AgPd2Sn (space group P4/mmm) was studied in LDA, where its average volume per atom equals 15.9 Å³ per atom.
La2Ni3P4 (space group P-4m2) was studied in PET-OMat-S (machine-learned potential), where its average volume per atom equals 16.7 Å³ per atom.
Within HSEsol+SOC, chalcopyrite ZnGeP2 (space group I-42d) is found to have an average volume per atom of 19.6 Å³ per atom. Measurements on it find a volume of 20.05 Å³/atom (diffraction).
Within GGA-PBEsol, Mn6SSe2Te3 (space group Pm) (remark: not the ground state) is found to have an average volume per atom of 26.4 Å³ per atom.
Within HSE06+D3, H5NCl2 (space group Imm2) is found to have an average volume per atom of 13.9 Å³ per atom.
Within HSE06, In2C3N6 (space group R32) is found to have an average volume per atom of 14.4 Å³ per atom.
Zr3P4 (space group I-43d) was studied in HSE06, where its average volume per atom equals 17.3 Å³ per atom.
Cu2Sc2STe3 (space group C2) was studied in MACE-MPA-0 (machine-learned potential), where its average volume per atom equals 23.7 Å³ per atom.
NaTaF6 (space group P42/mcm) was studied in SevenNet-0 (machine-learned potential), where its average volume per atom equals 14.7 Å³ per atom.
Mg2CdZn3O6 (space group P3m1) was studied in LDA, where its average volume per atom equals 9.8 Å³ per atom.
MgYScPt2 (space group I-4m2) ((001) plane strained biaxially by +1.5%) was studied in PET-OMat-S (machine-learned potential), where its average volume per atom equals 21.4 Å³ per atom.
MgCdGe2P3As (space group P1) (+3% axial strain in the [010] direction) was studied in r²SCAN, where its average volume per atom equals 23.1 Å³ per atom.